DFT results

Within HSE, InGa2Al3As6 in C222 is found to have a calculated smallest direct gap of 1.79 eV and a calculated band gap in the presence of spin-orbit coupling of 1.69 eV.

Mg9W12O2H2S24Br16 in P3, trigonal was studied in HSE, where its calculated smallest direct gap equals 1.66 eV.

Within HSE, Mg3CaTe4 in P-3m1, trigonal is found to have a calculated smallest direct gap of 2.31 eV and a calculated band gap in the presence of spin-orbit coupling of 2.20 eV.

Within r²SCAN, ZnIn2GeN4 in I-4 is found to have a calculated smallest direct gap of 0.67 eV.

GaPt2CsSe6 in P2/m, monoclinic was studied in r²SCAN+rVV10, where its calculated smallest direct gap equals 0.59 eV.

CdI2 in Ibam was studied in HSE06+D3, where its calculated smallest direct gap equals 3.43 eV, its crystallographic density Dx equals 5.36 g/cm3 and its ΔE vs. competing phases equals 55 meV/atom. As measured, CdI2 (P63mc) has a smallest direct gap of 3.8 eV (at an unstated temperature, by optical reflectivity, on a single crystal). As measured, CdI2 (α (C6), P-3m1) has a density of 5.67 g/cm³.

Within HSE, Zr2Ac2O7 in Imma, orthorhombic is found to have a calculated smallest direct gap of 5.19 eV, a crystallographic density Dx of 7.52 g/cm3 and a ΔE vs. competing phases of 54 meV/atom.

ordered MgTe0.25Se0.75 in R3m, rhombohedral was studied in HSE, where its calculated smallest direct gap equals 2.46 eV and its calculated band gap in the presence of spin-orbit coupling equals 2.16 eV.